DFT results

| compound | symmetry | case | experimental value | functional | remark | result |
|---|---|---|---|---|---|---|
| Co$_{3}$FeSc$_{2}$ | R-3m, no. 166 | ε$_{biax}$ = +1.6% in the (0001) plane, all other strains zero | - | PBEsol | - | mean density of states in a window of roughly ±0.2 eV centred on E$_{F}$ 1.107 states/eV per atom; spin polarization near the Fermi level -27.81 %; maximum spin magnetic moment on a single atom 2.059 μB; magnetocrystalline anisotropy K per atom (K > 0 for an easy axis) -0.093 meV per atom; volumetric magnetocrystalline anisotropy K$_{mc}$ (positive for easy axis, negative for easy plane) -1.109 MJ/m³; atomic orbital magnetic moment (most magnetic element) 0.043 μB |
| Cu$_{2}$Rb$_{5}$KBr$_{4}$ | C2/m, no. 12 | - | - | HSE06 | - | calculated smallest direct gap 2.550 eV; G$_{Hill}$ 5.68 GPa; Hill Young's modulus E$_{H}$ 14.39 GPa; VRH Poisson's ratio 0.266; v$_{L}$ (polycrystal) 2.463 km s⁻¹; shear sound speed (polycrystalline) 1.390 km s⁻¹ |
| ZrKTe$_{2}$ | R3m, no. 160 | - | - | PBEsol | - | volume 30.1 Å³/atom |
| TaLaN$_{2}$O | Fmmm, no. 69 | ε_[100] = -1.5%, uniaxial | - | HSE06 | - | volume 12.9 Å³/atom |
| Ag$_{5}$ScAs | P4/mmm, no. 123 | ε$_{biax}$ = +2% in the (001) plane, all other strains zero | - | SevenNet-l3i5 (machine-learned potential) | - | total energy per atom referenced to zero strain 7.827 meV per atom; mean in-plane stress σ$_{∥}$ (positive = tensile) 2.984 GPa |
| LaY3Zn3Ga | R3m | R3m order with 25% unlike pairs | - | PBEsol | - | mean density of states in a window of roughly ±0.4 eV centred on E$_{F}$ 0.836 states/eV per atom; configurational energy relative to the ordered R3m structure containing 50% unlike pairs -6.397 meV per atom |
| C$_{10}$H$_{16}$O$_{5}$ | P1, no. 1 | pressure: 0.5 GPa | - | rVV10 | without LO-TO splitting | top zone-centre optical mode 3335 cm^-1 |
| HgSn$_{2}$Pb$_{3}$Se$_{6}$ | C2/m, no. 12 | - | - | PBEsol | - | incompressibility 56 GPa |
| MnLi$_{2}$TeO$_{6}$ | R3, no. 146 | uud state | - | PBEsol+U | - | net spin moment 0.10 μ_B/atom |
| AlB2-type tantalum diboride | P6/mmm, no. 191 | ε_[11-20] = +3.6%, uniaxial | unstrained TaB2 (P6/mmm): volume 8.81 Å³/atom (diffraction) | r2SCAN | - | volume 9.3 Å³/atom |
| In$_{3}$NP$_{2}$ | P3m1, no. 156 | - | - | SevenNet-l3i5 (machine-learned potential) | - | enthalpy of formation 0.00 eV atom⁻¹ |
| PdSBr | C2/m, no. 12 | ε$_{biax}$ = +3% in the (001) plane, all other strains zero | - | HSE12 | - | calculated smallest direct gap 2.065 eV |
| CuCrTe2 | R-3m | at 4 GPa | - | PBEsol | - | net spin moment 0.67 μ_B/atom |
| HZO | Pm, no. 6 | - | - | r2SCAN | - | G$_{Hill}$ 90.49 GPa; Hill Young's modulus E$_{H}$ 240.8 GPa; VRH Poisson's ratio 0.331; v$_{L}$ (polycrystal) 6.612 km s⁻¹; shear sound speed (polycrystalline) 3.324 km s⁻¹ |
| AlGaCu$_{2}$S$_{4}$ | I-4, no. 82 | ε_[110] = +3%, uniaxial | - | r2SCAN | - | volume 18.7 Å³/atom |
| TaCo3B2 | P6/mmm | - | - | LDA | - | mean density of states in a window of roughly ±0.2 eV centred on E$_{F}$ 0.482 states/eV per atom |
| Sn2InTe4 | P2/m | - | - | PBEsol | - | θ$_{D}$ from elastic constants 179.8 K |
| Pb$_{2}$PdLa | Cmcm, no. 63 | - | - | r2SCAN | - | calculated energy gap 0.00 eV |
| Ruddlesden-Popper strontium orthotitanate | I4/mmm, no. 139 | (001)-plane biaxial strain: +1% | - | PBEsol | - | calculated smallest direct gap 2.091 eV |
| Co4Ni | Immm | +1% biaxial strain in the (100) plane | - | PBEsol | - | largest Ni–ligand distance in the first coordination shell 2.475 angstrom; strain along the (100) plane normal -0.641 % |
| BiBa$_{4}$Te$_{2}$Br | I4/mmm, no. 139 | - | - | r2SCAN | - | harmonic mean of the directional hole effective masses 0.372 mₑ; G$_{Hill}$ 16.16 GPa; Hill Young's modulus E$_{H}$ 40.48 GPa; C$_{11}$ 69.49 GPa; C$_{12}$ 8.26 GPa |
| CrTi$_{2}$ | I4/mmm, no. 139 | - | - | MACE-MPA-0 (machine-learned potential) | - | frequency of the lowest Γ-point optical mode (negative values denote imaginary frequencies) 140.8 cm^-1 |
| willemite-II silicon nitride | I-43d, no. 220 | ε$_{biax}$ = +1.5% in the (001) plane, all other strains zero | - | GFN1-xTB (tight binding) | doubtful | harmonic mean of the directional hole effective masses 2.435 mₑ |
| Co$_{3}$Fe$_{2}$Ge | C2/m, no. 12 | - | - | PBEsol | - | enthalpy of formation -0.08 eV atom⁻¹ |
| TeAsI | C2/m, no. 12 | - | - | vdW-DF3-opt1 | - | electron effective mass m* 0.20 mₑ |
| RuPt3GeSi3 | R3 | - | - | PBEsol | - | mean density of states in a window of roughly ±0.2 eV centred on E$_{F}$ 0.389 states/eV per atom |
| VNb$_{3}$Se$_{10}$ | Pm, no. 6 | (001)-plane biaxial strain: +1% | - | r2SCAN+D3(BJ) | - | volume 25.7 Å³/atom |
| MoTlOCl4 | C2 | +2% uniaxial strain along [001] | - | r2SCAN50 | - | maximum spin magnetic moment on a single atom 0.944 μB |
| tetragonal dimolybdenum boride | I4/mcm, no. 140 | ε_[001] = +1%, uniaxial | unstrained Mo2B (I4/mcm): band gap 0 eV (a metal, no gap) | HSE06 | - | calculated energy gap 0.00 eV |
| Fe$_{5}$Hf | F-43m, no. 216 | - | - | HSE06 | - | mean density of states in a window of roughly ±0.2 eV centred on E$_{F}$ 0.198 states/eV per atom; spin polarization near the Fermi level 40.21 %; maximum spin magnetic moment on a single atom 3.124 μB |
| VW4S6Se4 | P3m1 | - | - | rVV10 | - | enthalpy of formation -0.54 eV atom⁻¹ |
| eitelite MgNa$_{2}$C$_{2}$O$_{6}$ | - | - | - | MACE-MPA-0 (machine-learned potential) | - | enthalpy of formation -2.05 eV atom⁻¹ |